VSnTe4 (P3m1, trigonal) by r2SCAN+rVV10 => density of electronic states g(E) within roughly 0.2 eV on either side of the Fermi level 0.636 states/eV per atom, spin polarization around the Fermi energy 54.47 %, max. atomic spin moment ms 1.937 μB
C11b TaNi2, +2.25% biaxial strain in the (100) plane, other dimensions held by DFT (PBE) => average distance from each atom to its closest neighbor 2.632 Å, distance from tantalum to the closest atom in its first coordination shell 2.632 Å, maximum first-shell bond length around tantalum 2.705 Å
tetragonal silver gallium disulfide, +3% biaxial strain in the (001) plane by PET-OMat-S (machine-learned potential) => volume 22.4 Å^3/atom [measured: unstrained AgGaS2 (I-42d): volume 21.30 Å³/atom (diffraction)]
ScB5P (P4mm, tetragonal) by DFT (PBE) => theoretical band gap 0.00 eV
ZrTaCSi (R3m, rhombohedral), at 16 GPa by r2SCAN meta-GGA => volume 13.9 Å^3/atom
AlGaN2 (R3m, rhombohedral) by DFT (PBE) => volume 11.2 Å^3/atom
hexagonal close-packed zinc metal by PBE+D3(BJ) => volume 14.1 Å^3/atom [measured: volume 15.21 Å³/atom (diffraction)]
indium trifluoride (Pnma, orthorhombic), on the lattice of BiF3 by DFT (PBE) (remark: doubtful) => harmonic average of the effective mass of holes over crystal directions 3.096 mₑ
RbNa5S6 (Amm2, orthorhombic) by AM05 => theoretical band gap 0.81 eV
ZB indium monophosphide by HSE06@PBE => theoretical band gap 1.38 eV [measured: band gap 1.34 eV (298 K)]
Cu3Au-type Pt3Sn by r2SCAN meta-GGA => density of electronic states g(E) within roughly 0.2 eV on either side of the Fermi level 0.275 states/eV per atom, mean carrier speed at the Fermi energy 3.241 10⁵ m/s
PdSbI (Pca21), -4.5% biaxial strain in the (001) plane by PBE+D3(BJ) => volume 24.6 Å^3/atom
CaMnTe2 (C2/m) by revPBE => magnetization M 0.00 μB per atom
GaS (F-43m) by PET-OMat-S (machine-learned potential) (remark: doubtful: it includes the strain energy of another functional's geometry) => formation energy -0.20 eV per atom [measured: GaS (hexagonal, P63/mmc): formation enthalpy -209.2 kJ/mol (298 K)]
As2PCl (P3m1, trigonal), on the lattice of As2PBr by PBE+D3(BJ) => theoretical band gap 0.00 eV
BeNi (Pm-3m), -0.8% biaxial strain in the (001) plane by LAK => volume 8.9 Å^3/atom